DFT results

Task: estimate the EAM (force field) result for Fe4Pd4Co5 [I4/m].
Answer: softest optical mode frequency at q = 0 (negative if unstable) 85.14 cm⁻¹

Task: estimate the PBEsol result for CuInMn$_{2}$S$_{4}$ [I-42m, no. 121].
Answer: volume 20 Å3/atom

Task: estimate the LDA result for SSeW [Pm, no. 6] (remark: doubtful: it includes the strain energy of another functional's geometry).
Answer: formation enthalpy -0.8 eV atom⁻¹

Q: What does LC-ωPBE give for C$_{14}$H$_{12}$CoN$_{2}$O$_{10}$ [P-1, no. 2] (at 4 GPa)?
A: The net magnetization is 0.1 μB per atom.

Q: What does PBEsol give for BFe$_{2}$Ta [Cmcm, no. 63]?
A: The B$_{0}$ is 268 GPa.

Task: estimate the PBEsol result for Mg2HgS2Te [Cmc21].
Answer: volume 26 Å3/atom

Q: What does PET-OMAD-S (machine-learned potential) give for Ba$_{2}$CaO$_{7}$Sn$_{2}$ [I4/mmm, no. 139] (at 10 GPa)?
A: The volume is 14 Å3/atom.

Task: estimate the PET-MAD-S 1.6+D3(BJ) (machine-learned potential) result for pyrochlore bismuth stannate (-2% uniaxial strain along [110]).
Answer: E$_{strained}$ − E$_{unstrained}$ 3.443 meV atom⁻¹ and uniaxial stress (+ tensile, − compressive) -4.116 GPa

Task: estimate the r2SCAN+rVV10 result for CoHfNiZr [F-43m, no. 216] (on the lattice of HfZrRuCo).
Answer: calculated energy gap 0.0 eV

Task: estimate the HSE06+D3(BJ) result for zirconium diselenide (ZrSe$_{2}$) [R-3m, no. 166] (remark: doubtful: it includes the strain energy of another functional's geometry).
Answer: formation enthalpy -1.5 eV atom⁻¹

Task: estimate the r2SCAN result for CuPd [Pmmn, no. 59] (on the lattice of PdAg).
Answer: calculated energy gap 0.0 eV
In the lab, unstrained CuPd (Pm-3m) shows a band gap of 0 eV (metallic, no gap).

Q: What does MS1 give for TlCdF3 [Pm-3m]?
A: The strong-absorption edge at α = 10 × 10⁴ cm⁻¹ is 4.734 eV, the R(589 nm) is 8.181 %, the index of refraction at 589 nm is 1.801, the extinction coefficient at 589 nm is 0.000, the index of refraction at 193 nm is 1.853 and the extinction coefficient at 193 nm is 1.040.